At the PBE+D3 level, Hg substituting for Na in nitratine (NaNO3) in R-3c (1 in 8) (remark: doubtful: it includes the strain energy of another functional's geometry) shows a substitution energy E_sub of 4.01 eV. According to PET-OMAD-S (machine-learned potential), hcp Fe has a mean atomic volume of 9.8 Å^3/atom. In experiments on Fe (Im-3m), the volume is 11.78 Å³/atom (diffraction). According to RPBE, a sheet of rhombohedral SSeW in R3m, #160 (1 ML) (remark: doubtful) has an ionization potential of 4.91 eV. According to r2SCAN, Sb_Te (next to 3 Cd and 1 Mn) in orthorhombic Cd3MnTe4 in Pmm2, #25 (site fraction 1/16) has a substitution energy E_sub of 1.72 eV.